DFT results

rhombohedral Li₂NbO₆Ta (space group No. 146), Zr dopant on a Nb site (Zr_{Nb}), substitution level 1/4 by PBE → lattice constant a 5.207 angstrom, c-axis lattice parameter 14.05 angstrom, average bond length at the dopant site (6 nearest neighbors) 2.098 angstrom, relative change in mean atomic volume 1.351 %
orthorhombic CGeSi₂ (space group No. 31) by PBE → bulk modulus B_0 110 GPa
monoclinic C₂MoN₄Ta₄W (space group No. 8) by LDA (remark: doubtful: it includes the strain energy of another functional's geometry) → mixing energy relative to Ta₂WCN₂ and Ta₂MoCN₂ in the Amm2 structure -0.351 meV per atom
orthorhombic CSi₃Sn₂ (space group No. 44) by PBEsol → average volume per atom 20.1 Å3/atom
tetragonal Al₄Ni (space group No. 87) by PBE → lattice constant a 6.158 angstrom, c-axis lattice parameter 3.871 angstrom, density 3.770 g/cc, average nearest-neighbor distance ⟨d_NN⟩ 2.694 angstrom, shortest interatomic distance 2.684 angstrom
tetragonal tin monophosphide, (1 0 0) facet, t_film = 7.6 Å by PBEsol → surface energy per unit area 0.74 J m-2
AlB3N4, sheet by PBE+D3 (remark: doubtful: the cell and its end members may not have kept one structure) → enthalpy of mixing from the two-dimensional end members BN and AlN of the same structure type 261.7 meV per atom
orthorhombic Al₂N₄ScY (space group No. 65) by PBE → hole effective mass (harmonic mean over directions) 0.269 m₀
tetragonal BaF₄Sr (space group No. 129), (1 0 0) facet, t_film = 4.2 Å by PBEsol → surface energy per unit area 0.44 J m-2
rhombohedral AlGaO₃ (space group No. 148), (101̄1) facet, t_film = 16.3 Å by LDA → calculated smallest valence-to-conduction band gap at the same k-point 2.413 eV [measured: AlGaO3 (alloy, R-3c): band gap 6.45 eV (film, XPS energy-loss onset)]
tetragonal STO (space group No. 140), (1 0 0) facet, t_film = 8.2 Å by PBE → calculated smallest valence-to-conduction band gap at the same k-point 2.488 eV [measured: bulk SrTiO3 (perovskite, I4/mcm): band gap 3.26 eV (single crystal, 3 K, optical absorption)]
orthorhombic CNNbTa (space group No. 25), (1 0 0) facet, t_film = 7.8 Å by r²SCAN → D(E) averaged from about 0.2 eV below to about 0.2 eV above E_F 0.451 states/eV per atom
α-quartz germania, B dopant on a Ge site (B_{Ge}), substitution level 1/9 by LDA → net spin magnetisation per cell 1 μB, highest spin moment of any atom 0.234 μB
cubic BF₄InTe (space group No. 216) by PBE (remark: doubtful) → D(E) averaged from about 0.2 eV below to about 0.2 eV above E_F 0.105 states/eV per atom
orthorhombic LaOS (space group No. 64), (1 1 0) facet, t_film = 8.1 Å by r²SCAN → surface energy per unit area 0.98 J m-2
tetragonal indium monotelluride, (1 0 0) facet, t_film = 12.9 Å by PBE → ionization potential (IP) 4.94 eV
CdI2-type hafnium diselenide, two-dimensional structure, 4L by HSE06@PBE → electron affinity (EA) 4.74 eV
rhombohedral NaYF₄ (sodium yttrium fluoride) (space group No. 166), (112̄0) facet, t_film = 7.9 Å by PBE → ionization potential (IP) 7.71 eV
hexagonal Al₃C₃In (space group No. 187) by r²SCAN → D(E) averaged from about 0.4 eV below to about 0.4 eV above E_F 0.215 states/eV per atom
fcc nickel, (0 0 1) facet, t_film = 15.8 Å by PBE → magnetic moment 0.67 μ_B/atom
In2Ga4P3Sb3 (space group Pmm2), neutral Sb-on-In antisite, 24-atom cell by PBE → D(E) averaged from about 0.4 eV below to about 0.4 eV above E_F 0.156 states/eV per atom
orthorhombic SiTa₂Zn (space group No. 47) by AM05 → D(E) averaged from about 0.4 eV below to about 0.4 eV above E_F 0.426 states/eV per atom
beta-yttrium pyrosilicate, (1 1 0) facet, t_film = 10.7 Å by HSE06@PBE → calculated smallest valence-to-conduction band gap at the same k-point 5.943 eV
In3GaSe4 (space group Pm), sheet, 2 layers by PET-OMat-S+D3(BJ) (machine-learned potential) → cleavage energy 0.32 J m-2